Calculations on CaPbSe2 (P4/mmm) with HSEsol yield a theoretical min. direct gap of 1.010 eV. With DFT-LDA, we obtain for strontium zirconium trioxide (Imma) a theoretical min. direct gap of 3.588 eV. Calculations on montroydite (mercury monoxide) (Pnma) with HISS yield a theoretical min. direct gap of 3.736 eV. With GW (G₀W₀@r2SCAN), we obtain for MgZn$_4$S$_3$Se$_2$ (R3m) a theoretical min. direct gap of 3.003 eV. Calculations on α-diarsenic tritelluride (biaxially strained by +1% in the (001) plane) with HSE06+D3 yield a theoretical min. direct gap of 0.821 eV, a strain-induced change in total energy of 0.970 meV/atom and a mean in-plane stress (negative in compression) of 0.554 GPa. In the lab, unstrained As2Te3 (C2/m) shows a band gap of 1.0 eV (298 K). With HSE06+D3(BJ), we obtain for MgAu2F8 (C2/m) a theoretical min. direct gap of 3.983 eV. Calculations on ordered WS$_{1.5}$Te$_{0.5}$ (P3m1) (uniaxial strain ε = +1% along [11-20]) with rVV10 yield a theoretical min. direct gap of 0.823 eV. With HSE06 hybrid DFT, we obtain for Mg2HfS3O (Cm) a theoretical min. direct gap of 3.448 eV, a harmonic average of the effective mass of holes over crystal directions of 0.630 m_0, a Voigt–Reuss–Hill shear modulus of 24.64 GPa, a polycrystalline Young's modulus (Hill) of 61.19 GPa, a polycrystalline Poisson's ratio ν (Hill average) of 0.242 and an aggregate compressional wave velocity V$_P$ of 4.363 km s⁻¹. Calculations on Mg$_2$Sn$_2$Se$_3$Te (Cm) (biaxially strained by -2% in the (100) plane) with r2SCAN meta-GGA yield a theoretical min. direct gap of 0.940 eV. Calculations on SnGeSi4 (Cm) with HISS yield a theoretical min. direct gap of 1.416 eV. With DD-RSH-CAM+SOC, we obtain for Ba$_5$Sb$_2$OTe (P4/mmm) a theoretical min. direct gap of 1.047 eV. Calculations on CuGaBr$_4$ (copper gallium bromide) (I-4) with SCAN0 yield a theoretical min. direct gap of 4.306 eV. Calculations on baria (F-43m) with r2SCAN-L yield a theoretical min. direct gap of 3.493 eV. Measurements on BaO (NaCl type, Fm-3m) find a smallest direct gap of 3.98 eV (single crystal, 2 K, direct gap at X point). Calculations on In$_2$Ga$_2$AlSb$_5$ (indium gallium aluminum antimonide) (R3m) with HSE06 hybrid DFT yield a theoretical min. direct gap of 0.309 eV. Calculations on TiPtSSe$_3$ (Pm) (biaxially strained by +1.5% in the (100) plane) with HSE06+D3(BJ) yield a theoretical min. direct gap of 0.653 eV, a strain-induced change in total energy of 4.373 meV/atom and a mean in-plane stress (negative in compression) of 2.508 GPa. Calculations on BeAgVO4 (I-4) with DFT (PBEsol) yield a theoretical min. direct gap of 1.941 eV. Calculations on LaCu$_4$In intermetallic (F-43m) (biaxially strained by +2% in the (001) plane, cell otherwise fixed) with HSE06 hybrid DFT yield a theoretical min. direct gap of 0.545 eV, a strain-induced change in total energy of 7.720 meV/atom and a mean in-plane stress (negative in compression) of 3.446 GPa. Calculations on lanthanum indium oxide (P6$_3$/mmc) (biaxially strained by -2.4% in the (0001) plane) with r2SCAN meta-GGA yield a theoretical min. direct gap of 2.986 eV. With M06, we obtain for aluminium monoxycarbide (R-3m) (biaxially strained by +3% in the (11-20) plane, cell otherwise fixed) a theoretical min. direct gap of 2.288 eV. With WC, we obtain for Mg$_2$CdP$_2$ (magnesium cadmium phosphide) (P3m1) a theoretical min. direct gap of 0.900 eV. With HSE06 hybrid DFT, we obtain for cadmium metastannate (R3c) a theoretical min. direct gap of 2.469 eV. In the lab, CdSnO3 (Pnma) shows a band gap of 3.0 eV (powder). Calculations on CsBiS$_2$ (cesium bismuth sulfide) (R3m) with HSE06 hybrid DFT yield a theoretical min. direct gap of 2.295 eV. In experiments on CsBiS2 (β, CsSbS2 type, P21/c), the band gap is 1.43 eV. With DD-r2SCANH, we obtain for LiTaRuPb (F-43m) a theoretical min. direct gap of 1.751 eV. Calculations on orthorhombic zinc silicon nitride (biaxially strained by -1% in the (001) plane) with TASK yield a theoretical min. direct gap of 5.015 eV. Calculations on wurtz-kesterite CZSiS (uniaxial strain ε = +1% along [100]) with DD-RSH-CAM yield a theoretical min. direct gap of 3.646 eV. Measurements on unstrained Cu2ZnSiS4 (wurtz-stannite, Pmn21) find a smallest direct gap of 3.48 eV (single crystal, E parallel to c, extrapolated to 0 K, piezoreflectance). Calculations on zinc-blende indium monoantimonide (pressure: 2 GPa) with B1WC yield a theoretical min. direct gap of 0.586 eV. Experimentally, InSb (ZnS type, F-43m) at ambient pressure has a band gap of 0.17 eV (298 K). With HSE06 hybrid DFT, we obtain for Na$_4$BaP$_2$ (sodium barium phosphide) (R-3m) a theoretical min. direct gap of 1.583 eV. With DFT-LDA, we obtain for ordered Sc$_{0.5}$Ga$_{0.5}$N (R-3m) a theoretical min. direct gap of 1.147 eV. Calculations on rhombohedral diantimony tritelluride (uniaxial strain ε = -1.6% along [1-100]) with r2SCAN0+SOC yield a theoretical min. direct gap of 0.508 eV. Calculations on ordered Al$_2$Se$_{1.5}$S$_{1.5}$ (Cm) with EV93 yield a theoretical min. direct gap of 1.995 eV. With HSE06 hybrid DFT, we obtain for Ag$_6$As$_2$O$_6$SeS (R3) a theoretical min. direct gap of 1.631 eV. Calculations on dilithium peroxide (P-62m) (pressure: 3 GPa) with AM05 yield a theoretical min. direct gap of 2.763 eV. Experimentally, LiO (P63/mmc) at ambient pressure has an optical gap of 3.0 eV (powder, 295 K, UV/Vis diffuse reflectance).